DFT results

r2SCAN+D3(BJ)-ATM predicts that Mg2Zn3HgO6 (space group C2) has a volume of 10.4 Å³ per atom.

rev-vdW-DF2 predicts that Au2SbSi (space group R3m) (same cell size and shape as Au2GaSb) has a density of states within about 0.2 eV of the Fermi level of 0.475 states/eV per atom and a mean Fermi velocity of 8.430 10⁵ m/s.

r²SCAN gives N6Zn (space group C2) (uniaxial [100] strain of +1%) a static permittivity of 5.0.

optB86b-vdW predicts that CuRhZr4 (space group Cmmm) (same cell size and shape as Ti4RhCu) has a density of states within about 0.2 eV of the Fermi level of 0.442 states/eV per atom.

r²SCAN gives Cd3ZnSTe3 (space group R3m) (-1.5% biaxial strain in the (11-20) plane) (remark: without LO-TO splitting) a top optical phonon of 275 cm⁻¹.

SevenNet-0 (machine-learned potential) gives Bi2LaMgNi2 (space group P-3m1) (remark: doubtful: it relaxed to a cell whose proportions differ from the given one's by over 8%) an elastic constant C44 of 28.16 GPa, a Poisson's ratio (Hill average) of 0.358, a longitudinal speed of sound in a polycrystal of 3.300 km/s, a transverse speed of sound in a polycrystal of 1.550 km/s and an elastic Debye temperature of 183.4 K.

MACE-MPA-0 (machine-learned potential) gives Be3HgSTe3 (space group Amm2) (remark: without LO-TO splitting) a top optical phonon of 509 cm⁻¹.

PET-OMAD-S (machine-learned potential) predicts that CTi2Zr (space group P63/mmc) has a volume of 15.2 Å³ per atom.

HSEsol gives CuV2O6 (space group P-1) (-0.5% uniaxial strain along [001]) a computed band gap of 3.36 eV.

PBEsol predicts that CdI4Li2 (space group P-42m) has a volume of 35.4 Å³ per atom.

HSE06 predicts that ilmenite-type GeMgO3 (under biaxial strain of +1.5% in the (10-10) plane) has a volume of 9.9 Å³ per atom. Experimentally, unstrained GeMgO3 (R-3) has a volume of 9.67 Å³/atom (diffraction).

PBEsol+U predicts that Cu2AlGaTe4 (space group I-4) has a hole mass (harmonic mean over directions) of 0.202 m_e, a shear modulus (Hill average) of 25.67 GPa, a Young's modulus (Hill average) of 66.71 GPa, a highest zone-centre vibration of the computed cell of 304.2 cm⁻¹, an energy of mixing from CuAlTe2 and CuGaTe2 in the I-42d structure of 0.894 meV/atom and a Poisson's ratio (Hill average) of 0.299.

HSE06 gives NbSi2Ta2 (space group P4/mbm) a volume of 15.6 Å³ per atom.

BLYP predicts that RbTlI2O6 (space group Pm) has a mean electron mass of 0.65 electron masses.

r²SCAN predicts that SrGeO2 (space group Pmmn) has a density of 4.103 g/cm³, a mean distance to the nearest neighbour of 1.956 Å, a lattice constant a of 3.780 Å, a lattice constant b of 5.972 Å, a lattice constant c of 6.894 Å and a mean distance from the Ge site to its 2 nearest neighbours of 1.768 Å.

GW (G0W0@PBEsol) gives Sc2O2S (space group P-3m1) (-3% uniaxial strain along [0001]) a computed band gap of 4.09 eV.

PET-OMat-S (machine-learned potential) predicts that Cd2Mg2SeTe3 (space group P3m1) has a bulk modulus of 36 GPa.

HSE06 gives delta′-NbN (space group P63/mmc) (+1% biaxial strain in the (11-20) plane) a density of states within about 0.2 eV of the Fermi level of 0.127 states/eV per atom, an energy relative to the unstrained cell of 4.721 meV/atom and a mean in-plane stress, positive in tension of 7.275 GPa.

HSE06 predicts that Pt2CuAl3 (space group P-3m1) has a bulk modulus of 173 GPa.

SOGGA11 predicts that Mo2NbSb (space group P42/mmc) has a density of states within about 0.2 eV of the Fermi level of 0.544 states/eV per atom.

PBEsol predicts that CuNbNiRu (space group Pmmm) has a Poisson's ratio (Hill average) of 0.306, a longitudinal speed of sound in a polycrystal of 6.103 km/s, a transverse speed of sound in a polycrystal of 3.228 km/s and an elastic Debye temperature of 456.7 K.

r²SCAN gives PbS (space group P21/m) (external pressure of 6 GPa) (remark: doubtful) a mean electronic relative permittivity of 11.36 and a long-wavelength refractive index (mean over directions) of 3.371. As measured, PbS (Fm-3m) at ambient pressure has a refractive index of 4.2. As measured, PbS (rock-salt, Fm-3m) at ambient pressure has an electronic permittivity of 18.4.

r²SCAN predicts that AcInLi2SSe3 (space group Cm) has a computed smallest direct gap of 2.816 eV.

r²SCAN predicts that AlIn2N4Sc (space group Cmmm) (external pressure of 3 GPa) (remark: without LO-TO splitting) has a top optical phonon of 681 cm⁻¹.

r²SCAN predicts that FeTi2 (space group Cmcm) has a density of states within about 0.2 eV of the Fermi level of 0.677 states/eV per atom.

SOGGA gives MgZn2O3 (space group P31m) an energy of formation of -1.82 eV per atom.

MACE-MPA-0 (machine-learned potential) gives As2In5NP2 (space group R3m) a volume of 25.5 Å³ per atom.

HSE06 predicts that CuIn4Sb4S (space group R3m) has a computed band gap of 0.00 eV.

r²SCAN gives AgCs3O (space group P63/mmc) a computed band gap of 1.73 eV.

HSE06+BSE gives FrCsBaSrF6 (space group F-43m) a binding energy of the lowest direct exciton of 1.040 eV, an energy of the lowest bright exciton of 6.570 eV and a refractive index at 589 nm with excitons of 1.553.

r²SCAN predicts that Cs3NaMoWO8 (space group P3m1) (remark: without LO-TO splitting) has a top optical phonon of 940 cm⁻¹.

vdW-DF3-opt1 gives CdPtW (space group P4/nmm) a density of states within about 0.2 eV of the Fermi level of 0.448 states/eV per atom.